With r2SCAN meta-GGA, we obtain for PdNa6I8 [Fm-3m] a volume of 34.9 Å³/atom. With r2SCAN meta-GGA, we obtain for Nb2CS MAX phase a volume of 13.8 Å³/atom. Calculations on Be2SiO4 [Cmmm] with r2SCAN meta-GGA yield a volume of 7.3 Å³/atom. When Be2SiO4 (R-3) is measured, the volume is 8.75 Å³/atom (298 K, diffraction). Calculations on U2C3N [C2/m] with r2SCAN meta-GGA yield a volume of 12.9 Å³/atom.